Relaxed structures from a DFT study of Au on Si's site in Si2CN4 (Aea2)

They can include metastable forms and reference structures, such as a clean host or a free molecule. Learned potentials proposed many of the starting structures, and made any amorphous part.

A periodic cell (AuC12N48Si23, charge -1), relaxed in HSE06:
84
Lattice="10.9346 0 0 5.4673 -6.963 -7.2743 5.4673 6.963 -7.2743" pbc="T T T"
C 16.347 0.03 -14.353
C 10.875 -0.151 -13.722
N 10.848 0.954 -13.224
N 13.761 -1.179 -11.997
N 19.388 -1.166 -11.898
C 19.102 -0.001 -11.901
N 18.787 1.153 -11.851
C 13.664 0.005 -11.812
N 13.561 1.179 -11.578
Si 7.698 -4.123 -9.741
Si 13.175 -4.119 -9.72
Si 10.438 -2.807 -9.728
Si 15.876 -2.749 -9.719
Si 11.499 2.843 -9.738
Si 16.948 2.874 -9.723
Si 8.749 4.132 -9.714
Si 14.226 4.174 -9.714
N 10.772 -1.162 -9.511
N 16.163 -1.099 -9.496
C 10.949 0.026 -9.511
C 16.354 0.08 -9.502
N 11.117 1.212 -9.454
N 16.531 1.265 -9.458
N 17.134 -3.694 -9.076
N 11.66 -3.763 -8.976
N 8.945 -3.212 -8.976
N 14.364 -3.131 -8.982
N 7.531 3.173 -8.955
N 13.008 3.204 -8.964
N 10.272 3.798 -8.97
N 15.75 3.851 -8.957
Au 5.872 -4.655 -7.376
Si 11.481 -4.121 -7.298
Si 8.748 -2.91 -7.284
Si 14.171 -2.771 -7.295
Si 7.697 2.744 -7.297
Si 13.159 2.844 -7.29
Si 15.925 4.125 -7.271
Si 10.408 4.159 -7.298
N 11.042 -5.745 -7.076
N 13.584 -1.173 -7.145
C 8.165 -0.095 -7.087
C 13.563 0.023 -7.096
N 8.088 1.107 -7.092
N 8.238 -1.293 -7.037
N 13.524 1.221 -6.998
N 10.71 5.805 -7.036
N 5.455 5.703 -6.933
N 10.32 -3.087 -6.559
N 6.173 3.077 -6.55
N 8.906 3.734 -6.551
N 14.392 3.798 -6.55
N 7.789 -4.07 -6.525
N 12.996 -3.815 -6.549
N 15.639 -2.998 -6.531
N 11.652 3.237 -6.543
Si 13.139 -4.148 -4.867
Si 4.937 -2.827 -4.88
Si 10.419 -2.758 -4.874
Si 6.031 2.781 -4.861
Si 11.481 2.883 -4.865
Si 8.735 4.163 -4.892
Si 14.247 4.16 -4.881
Si 7.727 -4.198 -4.845
N 10.742 -1.115 -4.6
C 5.454 -0.013 -4.552
C 10.914 0.071 -4.636
N 11.074 1.259 -4.619
N 5.21 -1.182 -4.502
N 5.69 1.166 -4.532
N 6.21 -3.732 -4.126
N 11.648 -3.699 -4.113
N 3.451 -3.256 -4.087
N 8.924 -3.156 -4.109
N 7.544 3.175 -4.126
N 13.021 3.202 -4.148
N 4.82 3.778 -4.131
N 10.261 3.869 -4.138
N 2.892 -1.194 -2.219
N 8.352 -1.163 -2.184
C 2.708 -0.008 -2.246
C 8.232 0.029 -2.201
N 2.504 1.175 -2.229
N 8.112 1.223 -2.162

A periodic cell (AuC12N48Si23, charge -2, net moment 1 μB), relaxed in HSE06:
84
Lattice="10.9346 0 0 5.4673 -6.963 -7.2743 5.4673 6.963 -7.2743" pbc="T T T"
C 16.359 0.065 -14.372
C 10.861 -0.255 -13.707
N 10.743 0.829 -13.199
N 19.376 -1.167 -11.927
N 13.831 -1.117 -11.927
C 19.095 0 -11.928
N 18.776 1.153 -11.876
C 13.663 0.069 -11.808
N 13.505 1.244 -11.632
Si 7.716 -4.181 -9.779
Si 13.18 -4.076 -9.704
Si 10.414 -2.79 -9.73
Si 15.928 -2.845 -9.695
Si 16.921 2.8 -9.722
Si 11.465 2.881 -9.736
Si 8.696 4.111 -9.689
Si 14.225 4.192 -9.698
N 16.346 -1.209 -9.457
N 10.697 -1.128 -9.546
C 16.423 -0.017 -9.497
C 10.917 0.053 -9.531
N 11.127 1.233 -9.463
N 16.496 1.184 -9.492
N 17.125 -3.895 -9.162
N 11.664 -3.703 -8.965
N 8.923 -3.22 -8.984
N 14.396 -3.137 -8.956
N 12.97 3.259 -8.963
N 15.729 3.776 -8.953
N 7.502 3.108 -8.943
N 10.225 3.797 -8.948
Au 5.868 -4.84 -7.401
Si 11.489 -4.074 -7.29
Si 8.716 -2.896 -7.296
Si 14.196 -2.692 -7.271
N 13.421 -1.141 -7.317
Si 7.697 2.747 -7.27
Si 13.128 2.868 -7.297
Si 15.933 4.072 -7.269
Si 10.378 4.193 -7.29
C 13.455 0.046 -7.187
N 11.076 -5.714 -7.091
N 8.297 -1.246 -7.096
C 8.238 -0.053 -7.08
N 10.704 5.842 -7.064
N 8.194 1.151 -7.017
N 13.467 1.242 -7.023
N 5.551 5.598 -6.916
N 14.384 3.791 -6.564
N 7.676 -3.937 -6.508
N 13.002 -3.762 -6.538
N 10.287 -3.092 -6.549
N 15.625 -2.719 -6.473
N 6.157 3 -6.537
N 11.626 3.272 -6.541
N 8.868 3.803 -6.539
Si 7.659 -4.113 -4.85
Si 13.127 -4.141 -4.869
Si 10.404 -2.765 -4.863
Si 11.476 2.887 -4.867
Si 8.74 4.214 -4.868
Si 14.245 4.158 -4.898
Si 4.882 -2.72 -4.849
Si 6.039 2.782 -4.836
C 10.933 0.059 -4.655
N 11.074 1.249 -4.674
N 10.786 -1.131 -4.592
N 5.769 1.17 -4.463
C 5.447 0.014 -4.373
N 5.136 -1.129 -4.209
N 13.029 3.194 -4.181
N 6.157 -3.672 -4.111
N 11.615 -3.742 -4.11
N 3.41 -3.252 -4.059
N 8.894 -3.11 -4.101
N 7.541 3.236 -4.109
N 4.811 3.776 -4.13
N 10.259 3.864 -4.135
N 2.733 1.146 -2.387
C 2.75 -0.047 -2.28
C 8.254 0.056 -2.18
N 8.05 1.237 -2.19
N 2.767 -1.243 -2.137
N 8.457 -1.126 -2.121

A periodic cell (AuC12N48Si23, charge -3), relaxed in HSE06:
84
Lattice="10.9346 0 0 5.4673 -6.963 -7.2743 5.4673 6.963 -7.2743" pbc="T T T"
C 16.37 0.08 -14.377
C 10.784 -0.291 -13.73
N 10.547 0.76 -13.199
N 19.351 -1.183 -11.926
N 13.818 -1.09 -11.912
C 19.081 -0.013 -11.921
N 18.754 1.138 -11.854
C 13.654 0.102 -11.817
N 13.503 1.278 -11.659
Si 7.691 -4.193 -9.748
Si 13.179 -4.068 -9.708
Si 15.931 -2.875 -9.691
Si 10.401 -2.795 -9.728
Si 16.93 2.784 -9.719
Si 11.476 2.885 -9.744
Si 8.704 4.107 -9.69
Si 14.241 4.197 -9.681
N 10.7 -1.127 -9.573
C 10.925 0.052 -9.55
N 16.392 -1.237 -9.454
C 16.458 -0.045 -9.493
N 11.142 1.231 -9.474
N 16.524 1.159 -9.488
N 17.071 -3.986 -9.202
N 11.663 -3.698 -8.964
N 8.915 -3.215 -8.978
N 14.381 -3.112 -8.967
N 12.972 3.267 -8.954
N 7.509 3.108 -8.942
N 15.735 3.746 -8.938
N 10.231 3.789 -8.941
Au 16.522 -5.088 -7.571
Si 11.508 -4.056 -7.283
Si 8.735 -2.883 -7.273
Si 14.207 -2.683 -7.272
N 13.372 -1.149 -7.34
Si 7.708 2.762 -7.265
Si 13.119 2.866 -7.289
Si 15.942 4.059 -7.255
Si 10.379 4.204 -7.286
C 13.414 0.037 -7.199
N 11.085 -5.699 -7.083
N 8.401 -1.193 -7.145
C 8.317 -0.008 -7.094
N 10.721 5.855 -7.083
N 8.265 1.197 -6.999
N 13.435 1.232 -7.024
N 5.602 5.551 -6.885
N 14.386 3.77 -6.556
N 7.682 -3.841 -6.497
N 13.028 -3.773 -6.536
N 10.336 -3.054 -6.548
N 15.623 -2.623 -6.471
N 6.16 2.967 -6.537
N 11.623 3.284 -6.528
N 8.86 3.845 -6.543
Si 13.14 -4.152 -4.865
Si 7.669 -4.061 -4.891
Si 10.417 -2.756 -4.853
Si 4.896 -2.71 -4.859
Si 14.242 4.144 -4.892
Si 8.732 4.249 -4.868
Si 6.044 2.777 -4.835
Si 11.472 2.899 -4.845
N 11.055 1.259 -4.686
N 10.818 -1.125 -4.56
C 10.939 0.067 -4.642
N 5.778 1.166 -4.45
C 5.455 0.012 -4.341
N 5.147 -1.129 -4.161
N 13.03 3.188 -4.166
N 6.166 -3.655 -4.11
N 11.627 -3.746 -4.106
N 3.426 -3.264 -4.059
N 8.915 -3.093 -4.074
N 7.54 3.25 -4.113
N 4.81 3.764 -4.129
N 10.248 3.888 -4.144
N 2.767 1.142 -2.39
C 2.767 -0.05 -2.278
C 8.262 0.061 -2.17
N 8.022 1.234 -2.222
N 2.78 -1.247 -2.14
N 8.485 -1.118 -2.078

A periodic cell (AuC12N48Si23, charge +4, net moment 1 μB), relaxed in HSE06 with forces of up to 0.10 eV/Å left:
84
Lattice="10.9346 0 0 5.4673 -6.963 -7.2743 5.4673 6.963 -7.2743" pbc="T T T"
C 16.334 0.057 -14.235
C 19.222 0.083 -11.899
N 13.523 1.042 -11.85
N 18.915 1.232 -11.916
N 19.564 -1.074 -11.838
C 13.791 -0.072 -11.593
N 11.64 3.021 -11.356
N 14.1 -1.263 -11.323
Si 8.555 -4.163 -10.125
Si 15.202 -2.09 -10.084
N 11.137 -1.186 -9.752
Si 13.105 -4.159 -9.675
Si 16.927 2.915 -9.713
Si 8.744 4.149 -9.711
Si 14.137 4.161 -9.675
Si 10.532 -2.723 -9.638
Si 11.429 2.789 -9.637
C 11.064 0.003 -9.544
C 16.506 0.087 -9.411
N 16.701 1.25 -9.441
N 16.313 -1.122 -9.334
N 11.034 1.174 -9.322
N 14.154 -2.918 -9.004
N 11.598 -3.841 -8.91
N 8.984 -3.019 -8.934
N 12.921 3.197 -8.901
N 7.462 3.327 -8.925
N 10.22 3.802 -8.921
N 15.649 3.758 -8.93
Au 6.766 -5.101 -7.651
N 16.029 -4.015 -7.469
Si 8.776 -2.723 -7.251
Si 13.939 -2.627 -7.349
Si 7.613 2.848 -7.276
Si 15.775 3.993 -7.258
Si 11.414 -4.131 -7.222
Si 13.009 2.87 -7.218
Si 10.347 4.205 -7.232
N 8.32 -1.127 -6.985
C 8.19 0.061 -7.035
N 8.053 1.255 -7.037
N 10.693 5.836 -7.01
N 11.017 -5.718 -6.853
C 13.681 0.094 -6.907
N 13.416 1.246 -6.947
N 5.238 5.682 -6.929
N 13.978 -1.079 -6.811
N 15.621 -3.351 -6.583
N 7.694 -3.819 -6.49
N 12.963 -3.731 -6.531
N 10.304 -3.027 -6.512
N 6.068 3.11 -6.476
N 14.272 3.811 -6.501
N 8.767 3.904 -6.532
N 11.527 3.234 -6.43
Si 13.111 -4.092 -4.854
N 5.522 -1.352 -4.904
Si 8.628 4.057 -4.866
Si 14.11 4.266 -4.874
Si 7.719 -4.191 -4.835
Si 5.018 -2.921 -4.763
Si 10.377 -2.729 -4.821
C 5.546 -0.158 -4.766
Si 5.898 2.662 -4.817
Si 11.409 2.85 -4.728
N 5.567 1.027 -4.598
N 10.597 -1.106 -4.46
C 10.889 0.055 -4.493
N 11.192 1.215 -4.465
N 11.632 -3.678 -4.094
N 3.468 -3.193 -4.116
N 8.886 -3.23 -4.055
N 7.375 3.162 -4.088
N 12.939 3.295 -4.054
N 10.123 3.771 -4.055
N 4.544 3.481 -3.922
N 3.004 -1.107 -2.376
C 3.001 0.066 -2.309
N 8.313 -1.158 -2.168
C 8.233 0.038 -2.169
N 8.182 1.245 -2.104
N 2.955 1.289 -2.115
N 11.23 0.387 -1.343
C 10.945 -0.448 -0.498

A periodic cell (AuC12N48Si23, charge -1, net moment 2 μB), relaxed in HSE06:
84
Lattice="10.9346 0 0 5.4673 -6.963 -7.2743 5.4673 6.963 -7.2743" pbc="T T T"
C 16.367 0.033 -14.356
C 10.814 -0.197 -13.737
N 10.728 0.889 -13.212
N 13.764 -1.159 -11.969
N 19.384 -1.169 -11.914
C 19.098 -0.004 -11.907
C 13.665 0.03 -11.834
N 18.782 1.15 -11.848
N 13.567 1.212 -11.646
Si 7.695 -4.139 -9.761
Si 13.175 -4.113 -9.716
Si 10.429 -2.807 -9.731
Si 15.902 -2.791 -9.725
Si 11.487 2.841 -9.72
Si 16.939 2.843 -9.729
Si 8.732 4.128 -9.712
Si 14.225 4.176 -9.701
N 10.769 -1.164 -9.506
N 16.22 -1.145 -9.476
C 10.946 0.023 -9.509
C 16.384 0.039 -9.5
N 11.119 1.209 -9.451
N 16.537 1.228 -9.473
N 17.12 -3.782 -9.124
N 11.659 -3.752 -8.972
N 8.928 -3.2 -8.987
N 14.381 -3.146 -8.971
N 7.52 3.16 -8.961
N 12.997 3.209 -8.961
N 10.254 3.793 -8.966
N 15.74 3.809 -8.96
Au 5.824 -4.693 -7.339
Si 11.484 -4.117 -7.297
Si 8.735 -2.866 -7.306
Si 14.195 -2.774 -7.293
Si 7.697 2.768 -7.296
Si 13.146 2.845 -7.29
Si 15.921 4.101 -7.278
Si 10.4 4.167 -7.298
N 11.065 -5.742 -7.07
N 8.281 -1.245 -7.064
N 13.639 -1.176 -7.109
C 8.207 -0.049 -7.093
C 13.581 0.02 -7.087
N 8.136 1.15 -7.073
N 13.498 1.215 -7.018
N 5.469 5.669 -6.966
N 10.728 5.81 -7.048
N 10.288 -3.117 -6.554
N 8.89 3.776 -6.554
N 14.389 3.783 -6.556
N 7.705 -3.945 -6.507
N 13.005 -3.804 -6.547
N 15.689 -2.944 -6.515
N 6.169 3.061 -6.549
N 11.638 3.234 -6.547
Si 13.134 -4.154 -4.866
Si 10.412 -2.761 -4.872
Si 6.036 2.789 -4.857
Si 11.477 2.882 -4.866
Si 8.733 4.184 -4.889
Si 14.246 4.156 -4.89
Si 7.707 -4.152 -4.83
Si 4.939 -2.804 -4.845
N 10.762 -1.122 -4.627
C 10.921 0.066 -4.649
N 11.072 1.255 -4.624
C 5.459 -0.004 -4.517
N 5.712 1.169 -4.525
N 5.201 -1.17 -4.439
N 13.025 3.194 -4.169
N 10.257 3.874 -4.15
N 6.195 -3.727 -4.104
N 11.635 -3.716 -4.119
N 3.441 -3.25 -4.091
N 8.915 -3.132 -4.1
N 7.544 3.194 -4.12
N 4.818 3.776 -4.133
C 2.739 -0.015 -2.258
N 2.61 1.177 -2.268
N 2.865 -1.208 -2.205
C 8.235 0.03 -2.19
N 8.09 1.221 -2.177
N 8.378 -1.159 -2.149

A periodic cell (AuC12N48Si23, charge -1), relaxed in HSE06:
84
Lattice="10.9346 0 0 5.4673 -6.963 -7.2743 5.4673 6.963 -7.2743" pbc="T T T"
C 16.356 0.035 -14.356
C 10.847 -0.173 -13.723
N 10.787 0.926 -13.217
N 13.772 -1.168 -11.943
N 19.383 -1.168 -11.911
C 19.1 -0.002 -11.906
N 18.789 1.153 -11.851
C 13.667 0.021 -11.812
N 13.561 1.201 -11.625
Si 7.703 -4.134 -9.752
Si 13.171 -4.115 -9.719
Si 10.432 -2.802 -9.732
Si 15.889 -2.776 -9.72
Si 11.491 2.848 -9.73
Si 16.942 2.853 -9.725
Si 8.736 4.127 -9.711
Si 14.229 4.178 -9.708
N 10.77 -1.158 -9.515
N 16.211 -1.133 -9.473
C 10.947 0.029 -9.515
C 16.376 0.051 -9.497
N 11.12 1.215 -9.457
N 16.533 1.239 -9.471
N 17.129 -3.747 -9.099
N 11.656 -3.753 -8.975
N 8.935 -3.199 -8.982
N 14.37 -3.138 -8.977
N 7.525 3.157 -8.957
N 12.999 3.217 -8.966
N 10.259 3.797 -8.967
N 15.745 3.824 -8.955
Au 5.843 -4.696 -7.381
Si 11.481 -4.115 -7.298
Si 8.742 -2.888 -7.294
Si 14.182 -2.772 -7.294
Si 7.694 2.756 -7.293
Si 13.148 2.85 -7.293
Si 15.924 4.115 -7.272
Si 10.4 4.166 -7.297
N 11.056 -5.741 -7.072
N 8.268 -1.265 -7.054
N 13.623 -1.171 -7.123
C 8.188 -0.07 -7.083
C 13.568 0.024 -7.096
N 8.112 1.132 -7.065
N 13.493 1.221 -7.022
N 10.716 5.811 -7.047
N 5.471 5.686 -6.944
N 10.306 -3.097 -6.557
N 6.168 3.068 -6.55
N 8.892 3.764 -6.551
N 14.389 3.79 -6.554
N 7.743 -4.009 -6.523
N 12.999 -3.807 -6.549
N 15.663 -2.983 -6.527
N 11.641 3.239 -6.543
Si 13.136 -4.151 -4.868
Si 4.934 -2.818 -4.866
Si 10.416 -2.761 -4.872
Si 6.031 2.782 -4.861
Si 11.477 2.882 -4.865
Si 8.732 4.175 -4.885
Si 14.245 4.158 -4.885
Si 7.715 -4.168 -4.845
N 10.761 -1.121 -4.615
C 10.924 0.066 -4.642
N 11.079 1.255 -4.618
N 5.194 -1.178 -4.468
C 5.45 -0.012 -4.537
N 5.699 1.163 -4.537
N 13.02 3.2 -4.157
N 6.2 -3.727 -4.117
N 11.641 -3.713 -4.115
N 3.443 -3.252 -4.088
N 8.917 -3.14 -4.106
N 7.541 3.183 -4.124
N 4.818 3.775 -4.133
N 10.257 3.867 -4.141
C 2.728 -0.016 -2.254
N 2.587 1.175 -2.259
N 2.86 -1.208 -2.204
N 8.388 -1.157 -2.153
C 8.239 0.032 -2.192
N 8.092 1.222 -2.175

A periodic cell (AuC12N48Si23, charge +1), relaxed in HSE06 with forces of up to 0.11 eV/Å left:
84
Lattice="10.9346 0 0 5.4673 -6.963 -7.2743 5.4673 6.963 -7.2743" pbc="T T T"
C 16.369 0.03 -14.33
C 10.859 -0.236 -13.793
N 10.816 0.927 -13.402
N 13.695 -1.196 -11.97
N 19.312 -1.201 -11.936
C 19.108 -0.013 -11.918
N 18.904 1.168 -11.865
C 13.656 -0.004 -11.848
N 13.59 1.185 -11.686
Si 15.813 -2.667 -9.76
Si 7.638 -4.103 -9.713
Si 13.155 -4.143 -9.728
Si 10.432 -2.806 -9.746
Si 11.469 2.839 -9.722
Si 16.975 2.894 -9.741
Si 8.758 4.225 -9.743
Si 14.21 4.169 -9.678
N 10.72 -1.158 -9.491
N 16.026 -1.026 -9.515
C 10.893 0.032 -9.493
C 16.353 0.122 -9.51
N 16.669 1.273 -9.452
N 11.053 1.221 -9.445
N 17.113 -3.522 -9.055
N 11.646 -3.76 -8.983
N 8.937 -3.244 -8.99
N 14.349 -3.149 -8.999
N 12.987 3.178 -8.961
N 7.533 3.294 -8.973
N 10.269 3.87 -8.99
N 15.733 3.797 -8.949
Au 5.863 -4.69 -7.523
Si 11.482 -4.135 -7.31
Si 8.78 -2.809 -7.325
Si 14.21 -2.843 -7.314
Si 7.719 2.802 -7.332
Si 13.114 2.776 -7.294
Si 15.876 3.964 -7.272
Si 10.416 4.178 -7.295
C 8.198 -0.024 -7.163
N 8.115 1.17 -7.172
N 11.045 -5.744 -7.064
N 8.276 -1.222 -7.11
N 13.867 -1.218 -6.999
C 13.667 -0.037 -7.044
N 13.46 1.145 -7.037
N 10.744 5.806 -6.999
N 5.391 5.61 -6.924
N 12.997 -3.814 -6.559
N 15.713 -3.25 -6.576
N 10.294 -3.121 -6.552
N 8.9 3.78 -6.564
N 7.819 -3.946 -6.487
N 6.193 3.071 -6.549
N 11.625 3.2 -6.542
N 14.367 3.709 -6.538
Si 13.158 -4.142 -4.875
Si 4.985 -2.876 -4.911
Si 10.425 -2.755 -4.866
Si 6.026 2.758 -4.855
Si 11.448 2.863 -4.86
Si 14.22 4.124 -4.87
Si 8.715 4.158 -4.9
Si 7.756 -4.164 -4.787
N 5.322 -1.23 -4.696
C 5.483 -0.045 -4.662
N 10.771 -1.12 -4.638
C 10.888 0.072 -4.631
N 5.632 1.145 -4.572
N 10.999 1.264 -4.564
N 10.251 3.897 -4.158
N 6.21 -3.782 -4.123
N 11.659 -3.705 -4.13
N 3.456 -3.17 -4.127
N 8.937 -3.135 -4.072
N 7.541 3.142 -4.135
N 13.012 3.127 -4.128
N 4.815 3.776 -4.146
N 2.852 -1.045 -2.221
C 8.224 0.015 -2.153
N 8.39 -1.172 -2.097
N 8.071 1.203 -2.142
C 2.452 0.061 -2.039
N 2.016 1.206 -1.827

A periodic cell (AuC12N48Si23, charge +3), relaxed in HSE06 with forces of up to 0.27 eV/Å left:
84
Lattice="10.9346 0 0 5.4673 -6.963 -7.2743 5.4673 6.963 -7.2743" pbc="T T T"
C 16.398 0.067 -14.338
N 18.954 1.266 -12.002
C 19.158 0.09 -11.925
N 13.694 -1.247 -11.849
N 19.403 -1.082 -11.804
Si 13.179 2.545 -11.615
C 13.615 -0.134 -11.457
N 11.563 2.996 -11.371
N 13.516 1.017 -11.069
Si 10.362 -2.914 -9.763
Si 16.896 2.814 -9.767
Si 7.637 -4.161 -9.693
Si 13.119 -4.154 -9.717
Si 15.828 -2.809 -9.708
Si 8.698 4.164 -9.747
Si 14.139 4.179 -9.688
Si 11.368 2.764 -9.643
C 16.449 -0.023 -9.513
N 16.594 1.167 -9.543
N 16.31 -1.217 -9.442
N 10.986 1.057 -9.331
N 16.978 -3.955 -9.054
C 10.7 -0.066 -9.127
N 11.591 -3.795 -8.99
N 8.85 -3.176 -8.972
N 14.289 -3.106 -8.995
N 7.457 3.225 -8.996
N 12.912 3.16 -8.976
N 15.649 3.746 -8.981
N 10.378 -1.264 -8.907
N 10.179 3.745 -8.947
Si 9.251 -2.125 -7.684
Au 16.218 -4.903 -7.387
N 16.225 5.918 -7.404
Si 11.435 -4.09 -7.29
Si 14.151 -2.714 -7.32
Si 7.619 2.918 -7.319
Si 13.105 2.883 -7.266
Si 15.813 4.135 -7.335
Si 10.375 4.207 -7.287
N 13.894 -1.078 -7.051
N 10.756 5.848 -7.121
N 11.058 -5.7 -6.951
N 8.144 -1.123 -6.971
C 8.023 0.094 -7.008
C 13.707 0.105 -7.022
N 7.903 1.271 -6.996
N 8.396 -5.75 -6.898
N 13.522 1.288 -6.949
N 12.93 -3.665 -6.567
N 15.64 -3.22 -6.554
N 10.211 -3.04 -6.591
N 8.852 3.842 -6.553
N 11.595 3.249 -6.531
N 6.123 3.3 -6.54
N 14.31 3.926 -6.55
N 8.016 -5.013 -6.187
Si 13.098 -4.059 -4.904
Si 4.969 -2.847 -4.883
Si 10.328 -2.737 -4.887
Si 5.957 2.786 -4.895
Si 11.442 2.862 -4.855
Si 8.683 4.085 -4.864
Si 14.162 4.246 -4.846
C 5.497 -0.048 -4.688
N 5.536 1.155 -4.717
N 5.464 -1.252 -4.62
N 10.533 -1.105 -4.556
C 10.845 0.057 -4.616
N 11.139 1.215 -4.633
N 11.571 -3.703 -4.156
N 4.777 3.83 -4.15
N 8.836 -3.213 -4.096
N 3.425 -3.146 -4.144
N 7.476 3.1 -4.132
N 12.935 3.285 -4.078
N 10.196 3.803 -4.118
C 2.775 0.009 -2.291
N 2.641 1.199 -2.317
N 2.912 -1.174 -2.184
N 8.284 -1.181 -2.156
C 8.166 0.012 -2.167
N 8.071 1.206 -2.1
C 10.912 0.08 -0.347

A periodic cell (AuC12N48Si23, charge +4, net moment 1 μB), relaxed in DD-RSH-CAM with forces of up to 0.42 eV/Å left:
84
Lattice="10.9346 0 0 5.4673 -6.963 -7.2743 5.4673 6.963 -7.2743" pbc="T T T"
C 16.281 -0.007 -14.356
N 18.913 1.263 -11.957
N 19.499 -1.043 -11.875
C 19.199 0.116 -11.936
N 13.518 1.026 -11.718
C 13.796 -0.09 -11.549
N 14.122 -1.288 -11.345
N 11.673 3.063 -11.269
Si 15.239 -2.116 -10.118
Si 13.2 -4.194 -9.762
N 10.895 -1.121 -9.75
Si 16.944 2.909 -9.71
Si 10.504 -2.698 -9.602
Si 11.493 2.798 -9.566
Si 8.72 4.106 -9.616
Si 14.191 4.148 -9.642
C 11.01 0.042 -9.497
C 16.458 0.109 -9.483
N 16.628 1.263 -9.526
N 16.287 -1.09 -9.392
N 11.16 1.184 -9.239
N 14.263 -3.026 -9.058
N 9.063 -3.262 -8.883
N 7.482 3.193 -8.893
N 10.239 3.762 -8.887
N 15.694 3.761 -8.907
N 12.97 3.234 -8.848
N 11.833 -3.507 -8.748
Si 13.192 -2.619 -7.795
C 16.497 6.47 -7.749
Au 6.777 -5.286 -7.538
N 16.281 -2.922 -7.371
N 13.204 -1.05 -7.376
Si 7.626 2.721 -7.254
N 10.973 -5.791 -7.202
Si 8.744 -2.889 -7.221
C 13.313 0.124 -7.16
Si 13.074 2.893 -7.178
Si 15.831 3.999 -7.243
Si 10.363 4.148 -7.209
Si 11.388 -4.204 -7.149
N 8.295 -1.259 -7.118
C 8.162 -0.076 -7.087
N 8.017 1.111 -7.025
N 13.46 1.265 -6.906
N 5.346 5.648 -6.903
N 10.636 5.795 -6.944
N 12.939 -3.727 -6.523
N 10.277 -3.127 -6.464
N 6.097 3.074 -6.476
N 8.8 3.778 -6.534
N 14.336 3.82 -6.467
N 7.693 -3.927 -6.418
N 5.001 -2.892 -6.355
N 11.585 3.244 -6.413
Si 13.142 -4.047 -4.854
Si 8.664 4.054 -4.894
Si 14.126 4.301 -4.859
Si 7.736 -4.208 -4.78
Si 10.385 -2.732 -4.798
Si 5.927 2.719 -4.823
Si 11.453 2.846 -4.726
N 10.608 -1.092 -4.55
Si 5.028 -2.818 -4.473
C 5.559 -0.062 -4.491
C 10.896 0.063 -4.536
N 5.678 1.106 -4.531
N 11.18 1.219 -4.487
N 5.45 -1.247 -4.409
N 11.669 -3.636 -4.075
N 7.397 3.197 -4.106
N 12.977 3.305 -4.055
N 10.158 3.775 -4.098
N 3.463 -3.195 -4.033
N 8.916 -3.243 -4.01
N 4.593 3.525 -3.9
Si 3.146 2.702 -2.925
N 3.231 1.09 -2.713
C 3.08 -0.067 -2.453
N 2.924 -1.205 -2.153
C 8.194 -0.002 -2.188
N 7.98 1.181 -2.178
N 8.395 -1.165 -2.143
N 11.276 0.324 -1.348

A periodic cell (AuC12N48Si23, charge +3, net moment 2 μB), relaxed in DD-RSH-CAM with forces of up to 0.17 eV/Å left:
84
Lattice="10.9346 0 0 5.4673 -6.963 -7.2743 5.4673 6.963 -7.2743" pbc="T T T"
C 16.379 0.071 -14.353
C 19.143 0.07 -11.953
N 18.908 1.233 -11.989
N 19.41 -1.095 -11.877
N 13.772 -1.234 -11.824
Si 13.164 2.573 -11.606
C 13.631 -0.12 -11.48
N 11.563 3.04 -11.345
N 13.477 1.026 -11.126
Si 10.397 -2.901 -9.779
Si 16.902 2.832 -9.761
Si 13.131 -4.159 -9.711
Si 7.705 -4.139 -9.746
Si 15.795 -2.751 -9.726
Si 8.693 4.175 -9.736
Si 14.148 4.176 -9.68
N 16.649 1.168 -9.555
Si 11.359 2.79 -9.634
C 16.471 -0.004 -9.52
N 16.305 -1.192 -9.45
N 10.984 1.062 -9.337
C 10.714 -0.056 -9.148
N 11.613 -3.775 -8.985
N 17.033 -3.848 -9.001
N 8.884 -3.172 -8.986
N 14.316 -3.141 -8.975
N 12.902 3.179 -8.973
N 7.443 3.27 -8.972
N 15.641 3.713 -8.965
N 10.403 -1.259 -8.939
N 10.163 3.749 -8.926
Si 9.306 -2.113 -7.703
Si 11.454 -4.094 -7.292
Si 14.179 -2.734 -7.29
Si 7.628 2.927 -7.31
Si 13.088 2.854 -7.275
Si 15.813 4.065 -7.319
Si 10.37 4.217 -7.276
N 16.177 5.821 -7.308
Au 16.137 -4.982 -7.249
N 13.834 -1.099 -7.104
C 8.081 0.115 -7.054
C 13.645 0.073 -7.071
N 7.944 1.28 -7.053
N 10.721 5.861 -7.114
N 11.06 -5.705 -6.995
N 8.217 -1.092 -7.014
N 13.441 1.246 -7.004
N 8.355 -5.655 -6.917
N 12.943 -3.691 -6.557
N 10.235 -3.033 -6.598
N 15.652 -3.155 -6.532
N 6.132 3.251 -6.528
N 11.593 3.263 -6.526
N 8.858 3.839 -6.529
N 14.319 3.841 -6.547
N 7.996 -4.94 -6.197
Si 13.101 -4.079 -4.894
Si 4.933 -2.84 -4.881
Si 10.338 -2.74 -4.889
Si 5.972 2.769 -4.881
Si 11.457 2.851 -4.866
Si 14.178 4.229 -4.871
Si 8.694 4.087 -4.849
C 5.477 -0.046 -4.656
N 5.566 1.149 -4.683
N 5.39 -1.235 -4.585
N 10.542 -1.098 -4.603
C 10.853 0.056 -4.632
N 11.148 1.21 -4.622
N 4.785 3.818 -4.154
N 11.577 -3.699 -4.148
N 3.418 -3.184 -4.108
N 8.849 -3.217 -4.084
N 7.48 3.125 -4.118
N 12.955 3.278 -4.109
N 10.205 3.764 -4.098
C 2.73 0.021 -2.309
N 2.497 1.194 -2.323
N 8.336 -1.174 -2.176
N 2.951 -1.14 -2.225
C 8.182 0.008 -2.191
N 8.05 1.19 -2.139
C 10.811 -0.008 -0.157
